Simulation summary

| formula | symmetry | case | functional | remark | result | lab value |
|---|---|---|---|---|---|---|
| ordered W0.25Mo0.75S2 | Pmm2 | - | rSCAN | doubtful | mean electron mass 0.71 electron masses | - |
| GeAl2O4 | Fd-3m | - | LDA | - | calculated smallest direct gap 2.398 eV | - |
| GaB2N2P | P3m1 | lattice fixed to that of AlB2N2P | PBEsol | - | hole mass (harmonic mean over directions) 0.372 m_e | - |
| Lu2Pd2Si | P4/mbm | - | PET-OMat-S (machine-learned potential) | - | lowest optical phonon at the zone centre (negative if imaginary) 18.71 cm⁻¹ | - |
| Li8HfO6 | R-3 | ε_biax = -1.2% in the (11-20) plane | PBE0@PBE | - | calculated band gap 8.05 eV | - |
| ZrSi5N8 | R-3m | - | SevenNet-l3i5+D3(BJ) (machine-learned potential) | - | lowest optical phonon at the zone centre (negative if imaginary) 143.1 cm⁻¹ | - |
| ScCdInO4 | R3m | - | PBEsol | - | elastic constant C13 96.50 GPa; elastic constant C33 234.3 GPa; elastic constant C44 25.86 GPa; Poisson's ratio (Hill average) 0.386; longitudinal speed of sound in a polycrystal 5.783 km/s; transverse speed of sound in a polycrystal 2.494 km/s | - |
| orthorhombic MgSiN2 | - | (010)-plane biaxial strain: +3%, cell clamped out of plane | PBEsol | - | hole mass (harmonic mean over directions) 1.450 m_e; mean in-plane stress, positive in tension 10.71 GPa | - |
| Co | Fm-3m | - | PBEsol | - | density of states within about 0.2 eV of the Fermi level 1.144 states/eV per atom; mean Fermi velocity 3.728 10⁵ m/s; spin polarisation near the Fermi level -73.68 %; shear modulus (Hill average) 117.5 GPa; Young's modulus (Hill average) 304.2 GPa; elastic constant C11 339.6 GPa | Young's modulus = 199.7 GPa (β (fcc), 298 K), C11 = 225 GPa (298 K); Co (P63/mmc): shear modulus = 75 GPa |
| ordered CdSn2S1.5Se1.5 | P2/m | - | MACE-MPA-0 (machine-learned potential) | - | bulk modulus 54 GPa | - |
| LaIr3Ge2 | P6/mmm | +3% axial strain along [1-100] at fixed cross-section | r²SCAN | - | density of states within about 0.2 eV of the Fermi level 0.296 states/eV per atom; energy relative to the unstrained cell 15.09 meV/atom; uniaxial stress, positive in tension 8.745 GPa | - |
| Nd2O2S | P-3m1 | - | r²SCAN | - | net moment 1.20 μB per atom | - |
| LiTa2O5 | Cmcm | - | AM05 | - | volume 14.2 Å³ per atom | - |
| HfWC2 | R-3m | - | PW91 | - | volume 11.4 Å³ per atom | - |
| NaBiZr2O6 | P4/mmm | - | MACE-MPA-0+D3(BJ) (machine-learned potential) | without LO-TO splitting | top optical phonon 791 cm⁻¹ | - |
| LuGa2AlO6 | R3 | - | r2SCAN0 | - | calculated smallest direct gap 6.640 eV | - |
| Sb3AlPAs3 | Pm | - | PBEsol | - | density 5.847 g/cm³; mean distance to the nearest neighbour 2.623 Å; lattice constant a 4.146 Å; lattice constant b 3.994 Å; lattice constant c 11.12 Å; β of the conventional cell 91.54 ° | - |
| CoNiSi4 | P4/mmm | -4.5% biaxial strain in the (001) plane | r²SCAN | - | density of states within about 0.2 eV of the Fermi level 0.162 states/eV per atom; energy relative to the unstrained cell 40.05 meV/atom; mean in-plane stress, positive in tension -11.60 GPa | - |
| cubic Ag2O | - | - | r²SCAN | - | volume 17.9 Å³ per atom | volume = 17.50 Å³/atom (diffraction) |
| GeSi5 | I-4m2 | ε_biax = -1.5% in the (001) plane | SevenNet-0 (machine-learned potential) | - | energy relative to the unstrained cell 4.263 meV/atom; mean in-plane stress, positive in tension -2.210 GPa | - |
| ScCu2AlO4 | C2/m | ε_biax = +1.5% in the (001) plane | PBEsol | - | longest distance from Al to its first shell of neighbours 1.983 Å; strain normal to the (001) plane -1.266 % | - |
| hexagonal Y2O2S | P-3m1 | - | PET-OMat-S (machine-learned potential) | - | volume 16.6 Å³ per atom | - |
| CoAgCu2 | Pmm2 | - | PBEsol | - | lattice constant a 2.560 Å; lattice constant b 4.233 Å; lattice constant c 4.633 Å; density 9.719 g/cm³; mean distance to the nearest neighbour 2.527 Å; shortest distance from Co to its first shell of neighbours 2.541 Å | - |
| In2AlN3 | P3m1 | - | PET-MAD-S 1.6 (machine-learned potential) | - | volume 13.8 Å³ per atom | - |
| In5ScN6 | R3 | - | r²SCAN | - | mean electron mass 0.13 electron masses | - |
| Nb4CAs3 | P3m1 | - | r²SCAN | - | density 7.855 g/cm³; mean distance to the nearest neighbour 2.501 Å; lattice constant a 3.348 Å; lattice constant c 26.50 Å; mean distance from the As site to its 6 nearest neighbours 2.634 Å | - |
| FePtNi6 | Pmm2 | ε_biax = -1.5% in the (001) plane | PBEsol | - | net moment 0.88 μB per atom | - |
| beta-GaSe | P6_3/mmc | - | PBE+D3(BJ) | - | lattice constant a 3.778 Å; lattice constant c 15.96 Å; density 5.008 g/cm³; mean distance to the nearest neighbour 2.467 Å; shortest distance from Ga to its first shell of neighbours 2.451 Å; longest distance from Ga to its first shell of neighbours 2.482 Å | a = 3.755 Å (β (GaS type), β assignment uncertain), density = 5.03 g/cm³ (hexagonal) |
| Sn4S5Se3 | - | sheet, -1% uniaxial strain in its plane, at right angles to a shortest lattice vector | HSEsol | - | calculated band gap 1.66 eV | - |
| Ta2O5 | Pmm2 | ε_biax = -1.6% in the (001) plane | LDA | - | longest distance from Ta to its first shell of neighbours 2.235 Å; strain normal to the (001) plane 1.086 % | - |
| rutile-type CrO2 | - | +1.5% [001] uniaxial strain | LDA | - | calculated band gap 0.00 eV | - |
| L12 TaRh3 | Pm-3m | - | r²SCAN | - | volume 14.5 Å³ per atom | volume = 14.38 Å³/atom (diffraction) |